cubic KTaO3 was studied in HSE06, where its calculated least direct gap equals 4.25 eV. Experimentally, KTaO3 (Pm-3m) has a smallest direct gap of 4.35 eV (single crystal, spectroscopic ellipsometry).

trigonal LiIr2Zn [P-3m1] (face: (0 0 1)) was studied in PET-OMat, on slabs that it relaxed and DFT didn't, where its mean surface energy of the equilibrium shape, from slabs that a learned potential alone relaxed equals 1.27 J/m², its share of the equilibrium shape on its main form of face, from slabs that a learned potential alone relaxed equals 35 %, its flatness of the equilibrium shape, from slabs that a learned potential alone relaxed equals 1.06, its elongation of the equilibrium shape, from slabs that a learned potential alone relaxed equals 1, its sphericity of the equilibrium shape, from slabs that a learned potential alone relaxed equals 0.93 and its share of the equilibrium shape on {001}, from slabs that a learned potential alone relaxed equals 23 %.

Within r²SCAN, CsCl-type IrAl is found to have an energy of formation of -1.0 eV per atom. In experiments on IrAl (Pm-3m), the formation enthalpy is -0.9613 eV/atom (powder, direct synthesis calorimetry).

The (100) surface of KHg2(SO3)Cl3 [Cmc21] was studied in HSE06, with the vacuum from r2SCAN+rVV10, where its ionisation energy by HSE06 equals 7.63 eV and its electron affinity by HSE06 at the most stable face equals 3.57 eV.

Within the study of doping limits (r2SCAN+rVV10, against HSE06's band edges), rhombohedral ordered Ba0.5Sr0.5Te [R-3m] is found to have a p-type doping limit above the valence-band top of -0.69 eV, a n-type doping limit below the conduction-band bottom of -1.47 eV and a higher doping limit of -0.69 eV.

H–Si(NH)–O–Si(O)–H dimers at +2% strain was studied in PBE, where its strain and crowding energy equals 1.48 eV per dimer.

Within r²SCAN, hexagonal CeAgSi [P-62m] is found to have a largest atomic moment of 0.93 μB, a magnetisation of 0.00 T, a size of the spin polarisation at Fermi level of 0.0 % and a lead of parallel spins over the best other order of -24 meV per magnetic atom.

Within r²SCAN, cubic NiAlSi [F-43m] is found to have a volume of 14 Å³ per atom.

Within r²SCAN, Ta3BeB5 [Amm2] is found to have an energy of formation of -0.7 eV per atom.

Within r2SCAN+rVV10, rhombohedral CaMo2N3 [R3m] is found to have a density of 7.00 g/cm³, an energy above competing phases of 104 meV/atom, a cohesive energy of 5.64 eV/atom and a states at Fermi level of 0.18 per eV per atom.

monoclinic Li3ZnInS4 [Pc] was studied in r²SCAN, where its volume equals 19 Å³ per atom.

hexagonal YH3 [P63/mmc] was studied in r2SCAN+rVV10, where its energy of formation equals -0.7 eV per atom. Experimentally, YH3 (hexagonal, P-3c1) has a formation enthalpy of -265.7 kJ/mol, or -0.6884 eV/atom (298 K).

PbThF8 [I-4] was studied in r2SCAN+rVV10, where its volume equals 15 Å³ per atom.

Within r²SCAN, CsNa3O2 [R3m] is found to have a density of 3.37 g/cm³ and a cohesive energy of 2.84 eV/atom.

Within RPBE, the (001) surface of ThZrSb [I4/mmm] is found to have an adsorption energy of C by RPBE of 2.86 eV.

Within r²SCAN, cubic AcAg [Pm-3m] is found to have a volume of 31 Å³ per atom.

tetragonal YBi2O4Br [P4/mmm] was studied in r2SCAN+rVV10, where its calculated band gap equals 1.7 eV.

Within G₀W₀@r2SCAN, BaI2·H2O [Pnma] (start: r²SCAN) is found to have a least direct gap by G0W0 from r2SCAN of 6.07 eV and an excess of the least direct gap over the band gap by G0W0 from r2SCAN of 0.00 eV.

tetragonal ZrNCl [P4/nmm] was studied in HSE06, where its calculated band gap equals 2.7 eV. When ZrNCl (R-3m) is measured, the band gap is 2.5 eV.

Within r2SCAN+rVV10, rhombohedral GeAs2Te4 [R-3m] is found to have a barrier to sliding of 2.28 meV/Å².

Within r2SCAN+rVV10, tetragonal K2Au2ZrTe4 [P42/mcm] is found to have an energy of formation of -0.8 eV per atom.

trigonal Ba2Au [P-3m1] was studied in PBE, where its energy of formation equals -0.5 eV per atom.

rhombohedral Ba2BiTaO6 [R-3] was studied in r²SCAN, where its net moment equals 0.0 μB per atom.

Within r2SCAN+D4, orthorhombic GeS [Pca21] is found to have a calculated excess of a free layer's least direct gap over its band gap of 0.00 eV, a depth of a free layer's highest filled level below the vacuum's of 5.17 eV, a step in the vacuum level across a free layer of 0.00 eV, a calculated excess of a free layer's band gap over the crystal's of 1.00 eV and a net moment of a free layer of 0 μB per nm².

trigonal Ir2GaBi2 [P-3m1] was studied in r²SCAN, where its energy of formation equals -0.1 eV per atom.

rhombohedral ZrNF [R-3m] was studied in r2SCAN+D4, where its volume equals 12 Å³ per atom.

tetragonal PrRh3Ge7 [P-421m] was studied in r²SCAN (remark: 4f moments left out), where its net moment equals 0.0 μB per atom.

Within r²SCAN, the (001) facet of orthorhombic HfNF [Pmmn] is found to have a surface energy of 0.1 J/m².

Within r²SCAN, orthorhombic Zr2Ga3 [Fdd2] is found to have a net moment of 0.0 μB per atom.

Si (top layer: 32 nm, P 4×10²⁰ cm⁻³, substrate: In 4×10¹⁸ cm⁻³, anneal: 0.001 s at 1188 °C) was studied in r2SCAN solubility by mass action in a pair-diffusion simulation, where its active dopant at the surface equals 26.8 10¹⁹ cm⁻³.

Within PBE, the (001) surface of LiBaPtGe [P21/m] is found to have a work function of 1.9 eV.

Within VASP (RPBE), Ir3Au/Ru(0001) under −1% strain at 100 °C and 10000 Pa (remark: counted from water less hydrogen) is found to have an energy of adsorbed O of 1.05 eV.